- ScPSe (I4/mmm): SOGGA11 theoretical energy gap 0.00 eV
- AlCLaTi<sub>2</sub> (P4/mmm, No. 123): HSE enthalpy of formation -0.16 eV per atom
- beta-molybdenum digermanide (I4/mmm, No. 139), uniaxial strain ∥ [001]: +0.8%: HSE (remark: without LO-TO splitting) ω<sub>max</sub>(Γ) 274 cm-1
- FrLi<sub>3</sub>S<sub>2</sub> (P-3m1, No. 164), (10-10) plane strained biaxially by +2%, remaining dimensions unchanged: GGA-PBEsol total energy per atom referenced to zero strain 1.365 meV per atom, average in-plane stress (σ<sub>xx</sub> + σ<sub>yy</sub>)/2 (tensile > 0) 0.320 GPa
- AgEuFSe (P4/nmm, No. 129), uniaxial strain ∥ [110]: +3%: PET-OMat-S (machine-learned potential) cell volume per atom 20.3 Å³/atom; vs lab value: unstrained AgEuFSe (P4/nmm): volume = 19.89 Å³/atom (293 K, diffraction)
- PdPtSi (P4/nmm, No. 129): optB86b-vdW N(E) within ~0.2 eV of E<sub>F</sub> 0.160 states/eV per atom
- HfPt<sub>5</sub> (Cmmm, No. 65): GGA-PBEsol (remark: without LO-TO splitting) ω<sub>max</sub>(Γ) 176 cm-1
- AlCo<sub>2</sub>La<sub>2</sub> (Immm, No. 71): PBEsol+DMFT largest paramagnetic-state d-shell local moment at long times 0.214 μ_B, largest instantaneous d-shell magnetic moment 1.459 μ_B, quasi-particle mass in units of the bare band mass 1.304
- Ge<sub>2</sub>Si<sub>2</sub>TiZr (C2, No. 5): PET-OMAD-S (machine-learned potential) (remark: without LO-TO splitting) ω<sub>max</sub>(Γ) 371 cm-1
- FRuSe (P3m1, No. 156), at the lattice parameters of RuSF: r²SCAN-L N(E) within ~0.2 eV of E<sub>F</sub> 0.516 states/eV per atom, mean Fermi velocity ⟨v<sub>F</sub>⟩ 1.055 10⁵ m/s, spin polarization near E<sub>F</sub> -98.60 %, largest atomic spin magnetic moment 0.925 μ_B
- TiV4AlC2 (P-6m2): HSE N(E) within ~0.2 eV of E<sub>F</sub> 0.524 states/eV per atom
- CsTe<sub>2</sub>Y (P6<sub>3</sub>/mmc, No. 194), at the lattice parameters of CsLaTe<sub>2</sub>: rSCAN theoretical energy gap 1.93 eV
- Al<sub>3</sub>B<sub>2</sub>Ga<sub>2</sub>P<sub>7</sub> (R3m, No. 160): PET-OMat-S (machine-learned potential) (remark: without LO-TO splitting) ω<sub>max</sub>(Γ) 704 cm-1
- Ga<sub>3</sub>P<sub>4</sub>Sb (P3m1, No. 156): r²SCAN N(E) within ~0.2 eV of E<sub>F</sub> 0.277 states/eV per atom
- V2Se5 (P21/m): TASK magnetic moment 0.20 μ_B/atom
- SSe<sub>2</sub>Sr<sub>3</sub> (Immm, No. 71): r²SCAN (remark: doubtful) CBM effective mass 0.40 m_0
- ClLi<sub>2</sub>NaSe (I4mm, No. 107): PET-OMAD-S (machine-learned potential) minimum optical phonon frequency ω<sub>min</sub> at the Γ point (imaginary modes negative) 98.02 cm-1
- Mg<sub>2</sub>Pd<sub>3</sub>Sb (P-3m1, No. 164), (0001) plane strained biaxially by -1.2%: HSEsol theoretical energy gap 0.00 eV
- NiAs-type NbS (P63/mmc), +2% uniaxial strain along [1-100]: HISS cell volume per atom 15.3 Å³/atom; vs lab value: unstrained NbS (P63/mmc): volume = 15.42 Å³/atom (diffraction)
- AlB<sub>2</sub>N<sub>3</sub> (P6<sub>3</sub>mc, No. 186), (0001) plane strained biaxially by -1.5%: GGA-PBEsol minimum optical phonon frequency ω<sub>min</sub> at the Γ point (imaginary modes negative) 116.2 cm-1, directionally averaged lattice thermal conductivity κ<sub>L</sub> at room temperature 149.1 W m⁻¹ K⁻¹, κ<sub>L</sub> perpendicular to c at room temperature 180.7 W m⁻¹ K⁻¹, c-axis lattice thermal conductivity at room temperature 86.03 W m⁻¹ K⁻¹, directionally averaged lattice thermal conductivity at room temperature without isotope scattering 161.5 W m⁻¹ K⁻¹
- lead metatantalate (PbTa<sub>2</sub>O<sub>6</sub>) (P4/mmm, No. 123): r²SCANh cell volume per atom 13.8 Å³/atom
- Ag<sub>2</sub>CdS<sub>2</sub>Se<sub>2</sub>Sn (Fmm2, No. 42): r²SCAN enthalpy of formation -0.44 eV per atom
- FeOP (P2<sub>1</sub>/c, No. 14): r²SCAN (remark: without LO-TO splitting) ω<sub>max</sub>(Γ) 687 cm-1
- Lu<sub>2</sub>N<sub>2</sub>O<sub>3</sub>Sc<sub>2</sub> (Cm, No. 8): SevenNet-l3i5 (machine-learned potential) cell volume per atom 13.7 Å³/atom